Computed values

| crystal | symmetry | theory | volume [Å³/atom] | experimental value |
|---|---|---|---|---|
| monoclinic Cd3O20Zn17 | No. 6 | DFT-HSE06 | 13 | - |
| IrGaSi6 | R-3m | DFT-r2SCAN | 19 | - |
| monoclinic Br2NbO | No. 5 | vdW-DF-cx | 23 | - |
| ScNb2MoC3H | P4/mmm | DFT-PBEsol | 11 | - |
| ZnAl2TiN4 | Pc | DFT-r2SCAN | 11 | - |
| HfTi2B2C2 | R-3m | DFT-r2SCAN | 10 | - |
| tetragonal ErRu4ScZr2 | No. 123 | DFT-r2SCAN | 17 | - |
| monoclinic Cu2TaTe4Tl | No. 5 | r²SCAN+rVV10 | 30 | - |
| rhombohedral GaInSeTe | No. 160 | r²SCAN+rVV10 | 30 | - |
| CaMgAl4C4 | P2/m | DFT-r2SCAN | 12 | - |
| rhombohedral Ag4Co3IrO8 | No. 166 | r²SCAN+U | 11 | - |
| trigonal BaPd2Ra7Te2 | No. 164 | r²SCAN+rVV10 | 53 | - |
| trigonal AgAl3O12Si3Tl2 | No. 143 | DFT-r2SCAN | 15 | - |
| trigonal Pd3PtRb2Se6 | No. 164 | r²SCAN+rVV10 | 26 | - |
| trigonal AgGaP2Se6 | No. 163 | HSE06+D3 | 22 | volume 23.44 Å³/atom (diffraction) |
| tetragonal O2TeY2 | No. 139 | DFT-HSE06 | 19 | - |
| trigonal La4O27Ta4W5 | No. 165 | DFT-r2SCAN | 14 | - |
| triclinic B12KN15 | No. 1 | r²SCAN+rVV10 | 11 | - |
| orthorhombic SiTc4Y | No. 63 | r²SCAN+rVV10 | 17 | - |
| ScAsSe3 | P63/m | r²SCAN+rVV10 | 27 | - |
| tetragonal Ag2CdTe4Ti | No. 121 | DFT-r2SCAN | 32 | - |
| rhombohedral InS2Sc | No. 166 | DFT-r2SCAN | 23 | - |
| monoclinic Cr5GaSe8 | No. 12 | DFT-r2SCAN | 21 | - |
| monoclinic GeSbScTe4 | No. 11 | DFT-r2SCAN | 32 | - |